Calculated properties

a (111)-oriented Al3Co surface [Pm-3m, cubic] (10.9 Å thick layer) was studied in MEAM (force field), where its surface energy γ equals 1.2 J/m².

Within AM05, Zr3Si3N8 [R-3m] is found to have a density of electronic states g(E) within roughly 0.4 eV on either side of the Fermi level of 0.086 states/eV per atom.

Within DFT (r2SCAN), Ni3Hf [R-3m, rhombohedral] is found to have an atomic volume of 13 A^3/atom.

Within DFT (PBEsol), a (001)-oriented Cu3Au2 surface [C2/m, monoclinic] (11.1 Å thick layer) is found to have a surface energy γ of 1.4 J/m². In experiments on Cu0.6Au0.4 (alloy), the mean surface energy is 0.93 J/m² (1123 K).

Within MACE-MPA-0 (machine-learned potential), C_{i} (q = 0) in Cr4AlCuS8 [F-43m, cubic] (vs. pure elements, 28 atoms/cell) is found to have a formation enthalpy of 3.3 eV.

Within DFT (PBEsol), Ti_{Cr} in spinel cadmium selenochromite (12.5% Ti substitution) (remark: doubtful: the moment doesn't fit the electron count, so bands are partly filled on this k-mesh) is found to have a total spin moment per cell of 21.89 μ_B and a maximum local spin moment of 3.005 μ_B.

The (11-20) surface of w-BN [P63mc] (10.2 Å film) was studied in SCAN, where its theoretical energy band gap equals 4.5 eV. Experiment gives bulk BN (hexagonal, P63/mmc) a band gap of 5.9 eV.

cobalt monoboride [Pnma, orthorhombic] was studied in DFT (PBE), where its a-axis length equals 5.160 Å, its b equals 3.061 Å, its cell length c equals 3.917 Å, its crystallographic density Dx equals 7.487 g/cm^3, its mean nearest-neighbor separation equals 1.961 Å and its minimum nearest-neighbour distance equals 1.842 Å. In experiments on it, a = 5.25, b = 3.042, c = 3.956 Å (powder X-ray diffraction, on the paper's own axes) and the density is 7.25 g/cm³ (291 K).

Within PW91, EuZn3 [Fm-3m] is found to have a net magnetic moment μ of 1.7 μB/atom.

Within DFT (PBE), the (10-10) surface of TiSiC2 [P63mc] (8.4 Å film) is found to have a surface energy γ of 1.9 J/m².

a (110)-oriented chalcopyrite SnBeAs2 surface [I-42d, tetragonal] (7.9 Å thick layer) was studied in DFT (r2SCAN), where its ionization potential equals 5.2 eV.

Within DFT (PBE), Mo2TaN3 [Pmm2, orthorhombic] is found to have a density of electronic states g(E) within roughly 0.4 eV on either side of the Fermi level of 0.443 states/eV per atom, a G_VRH of 174.0 GPa, a Hill Young's modulus EH of 445.3 GPa and a Hill-averaged Poisson ratio of 0.280.

Within PET-OMat-S (machine-learned potential), MgZnGeSiN4 [P1] is found to have a vt (polycrystal) of 4.686 km/s and a Debye temperature derived from elastic moduli of 690.5 K.

Within PET-MAD-S 1.6 (machine-learned potential), ordered GaAs0.5Sb0.5 [P3m1, trigonal] is found to have an atomic volume of 26 A^3/atom.

1T-platinum(IV) selenide was studied in LDA (VWN), where its density of states at the Fermi level equals 0.272 states/eV per atom and its average electron speed at the Fermi level equals 4.140 10⁵ m/s.

ordered HgS0.2Te0.8 [Imm2, orthorhombic] was studied in DFT (PBEsol), where its atomic volume equals 33 A^3/atom.